r2SCAN+rVV10 predicts that Ba5In4Te4S7 (Imm2) has a mean atomic volume of 31.6 Å3/atom. When it is measured, the volume is 31.43 Å³/atom (293 K, diffraction).

rVV10 predicts that tetragonal WSi2 (I4/mmm) has a lattice parameter a of 3.244 Å and a unit-cell parameter c of 7.907 Å. When it is measured, a = 3.218, c = 7.9 Å (tetragonal).

DFT-LDA predicts that ilmenite-type NiTiO3 has a formation energy per atom of -2.35 eV per atom. Experiment gives it a formation enthalpy of -1202 kJ/mol (298 K, Kubaschewski's thermochemical tables).

HSEsol predicts that karrooite (MgTi2O5) (Cmcm) has a formation energy per atom of -3.23 eV per atom. When it is measured, the formation enthalpy is -2509 kJ/mol (298 K, NIST-JANAF thermochemical tables).

vdW-DF3-opt2 gives Pb2V2O5(SeO3)2 (P-1) a calculated minimum direct energy gap of 2.43 eV.

vdW-DF3-opt2 gives Tl2SnS3 (C2/m) a lattice parameter a of 22.928 Å, a lattice constant b of 3.876 Å, a unit-cell parameter c of 7.373 Å and a lattice parameter β of 94.12 °.

r2SCAN, corrected for spin-orbit coupling predicts that cubic Laves phase CePt2 has a formation energy per atom of -1.11 eV per atom.

r2SCAN+D3 predicts that CoF2 (P42/mnm) (remark: D3 may have made this false) has a calculated E_gap of 1.74 eV.